Q: What does GGA-PBEsol give for kagome Fe3Sn2?
A: The ΔEf is 0.0 eV atom⁻¹.

Q: What does HSEsol give for BiVO2(SeO3)2 (P21/c)?
A: The average volume per atom is 13 A^3/atom.
In the lab, it shows a volume of 13.71 Å³/atom (293 K, diffraction).

Q: What does GGA-PBEsol give for Rh2O3 (R-3c)?
A: The average volume per atom is 10 A^3/atom.

Task: estimate the MS2 result for CdCl2-type FeCl2.
Answer: average volume per atom 23 A^3/atom
Measurements on it find a volume of 21.91 Å³/atom (diffraction).

Task: estimate the GGA-PBE result for alpha-Li3N.
Answer: calculated energy gap 1.1 eV
When it is measured, the band gap is 2.2 eV (300 K).

Task: estimate the revTPSS result for BiSeI (Pnma).
Answer: ΔEf -0.5 eV atom⁻¹
In experiments on BiSeI (Pnma), the formation enthalpy is -103 kJ/mol, or -0.355 eV per atom (at 298 K, by electromotive force measurements).

Task: estimate the GGA-PBEsol result for hambergite (Be2(BO3)(OH)).
Answer: unit cell dimension a 4.427 Å, unit cell dimension b 9.804 Å and c-axis length 12.078 Å
In experiments on it, a = 4.43, b = 9.776, c = 12.194 Å (diffraction, on the paper's own axes).

Task: estimate the r²SCAN+D3 result for B2 YAg.
Answer: average volume per atom 23 A^3/atom
In experiments on it, the volume is 23.52 Å³/atom (diffraction).

Q: What does PBE0 give for chalcopyrite AgAlTe2?
A: The calculated Eg (direct) is 2.72 eV.
Measurements on it find a band gap of 2.27 eV (300 K, room-temperature measurement quoted from Tell et al.).

Q: What does optB86b-vdW give for Cs2HgSe2 (Pbam)?
A: The ΔEf is -0.9 eV atom⁻¹.

Q: What does r²SCAN+D3 give for orthorhombic perovskite NaMnF3?
A: The spin magnetic moment of Mn is 4.21 μ_B.

Task: estimate the HSE06+D3 result for calcite-type CoCO3 (remark: D3 may have made this false).
Answer: calculated Eg (direct) 4.71 eV

Task: estimate the GGA-PBE result for hexagonal La2O2S (P-3m1).
Answer: ΔEf -3.2 eV atom⁻¹
Measurements on it find a formation enthalpy of -1724 kJ/mol (powder, average of compiled experimental values).

Task: estimate the r²SCAN+D4 result for Sr5Nb4O15 (P-3c1).
Answer: static dielectric constant κ 60
In the lab, it shows a static permittivity of 40 (polycrystal, 93% dense, microwave resonator).

Q: What does r²SCANh give for Zn3In2S6 (P3m1)?
A: The calculated energy gap is 0.8 eV.
Experimentally, it has a band gap of 2.8 eV (optical absorption).

Q: What does PBE0 give for PbHfO3 (Pbam)?
A: The average volume per atom is 14 A^3/atom.
Experimentally, it has a volume of 14.10 Å³/atom (100 K, diffraction).

Task: estimate the RPBE result for La5Si3 (I4/mcm).
Answer: ΔEf -0.6 eV atom⁻¹

Task: estimate the OFR2 result for full-Heusler Pd2MnSn.
Answer: unit cell dimension a 6.339 Å
When Pd2MnSn (Fm-3m) is measured, a = 6.383 Å (L2_1).

Task: estimate the DD-r²SCANH result for α-FeP4 (P21/c) (at the r²SCAN equilibrium geometry).
Answer: calculated Eg (direct) 1.72 eV
When FeP4 (P21/c) is measured, the band gap is 0.32 eV (monoclinic, 300 K, thermal gap, twice the resistivity activation energy, resistivity vs temperature).

Q: What does MS2 give for V5Si3 (I4/mcm)?
A: The magnetic moment per atom is 0.0 μB/atom.

Task: estimate the optB88-vdW result for Re2O7 (P212121).
Answer: unit cell dimension a 5.472 Å, unit cell dimension b 12.531 Å and c-axis length 15.232 Å
Experiment gives it a = 5.448, b = 12.508, c = 15.196 Å (diffraction, on the paper's own axes).

Task: estimate the r²SCAN0 result for monoclinic CePO4.
Answer: magnetic moment per atom 0.2 μB/atom

Task: estimate the rev-vdW-DF2 result for YbAs (Fm-3m).
Answer: bulk modulus B0 62 GPa
When it is measured, the bulk modulus is 85 GPa (295 K, synchrotron powder X-ray diffraction under pressure).

Task: estimate the r²SCAN-L result for α′-Ga2S3 (Cc).
Answer: average volume per atom 22 A^3/atom
In experiments on it, the volume is 21.34 Å³/atom (294 K, diffraction).

Q: What does HSEsol give for Ni2ZrAl (Fm-3m)?
A: The unit cell dimension a is 6.035 Å.
When Ni2ZrAl (Fm-3m) is measured, a = 6.12 Å.

Task: estimate the revPBE+D3 result for MgAl2O4 spinel (Fd-3m).
Answer: static dielectric constant κ 8
Measurements on it find a static permittivity of 8 (spinel, 298 K, at 1 MHz).

Task: estimate the r²SCAN result for Al2Mo3O12 (P21/c).
Answer: electronic contribution to the dielectric constant 3.08

Task: estimate the BLYP result for Ce3Ga3Ge2O10S3 (P-62c).
Answer: calculated energy gap 0.3 eV

Task: estimate the HSEsol result for monoclinic WO2 (P21/c).
Answer: average volume per atom 11 A^3/atom
Measurements on it find a volume of 11.09 Å³/atom (diffraction).

Task: estimate the GGA-PBE result for orthorhombic InVO4.
Answer: unit cell dimension a 5.791 Å, unit cell dimension b 8.697 Å and c-axis length 6.738 Å
When InVO4 (Cmcm) is measured, a = 5.765, b = 8.542, c = 6.592 Å (diffraction, on the paper's own axes).

Task: estimate the HSEsol result for perovskite KZnF3 (Pm-3m).
Answer: static dielectric constant κ 9
Measurements on KZnF3 (Pm-3m) find a static permittivity of 8.6 (single crystal, infrared reflectivity at room temperature).

Q: What does HSE06+D3 give for β-K2CrO4 (remark: the highest of several in any direction)?
A: The longitudinal optical phonon frequency at the Γ point is 1027 cm^-1.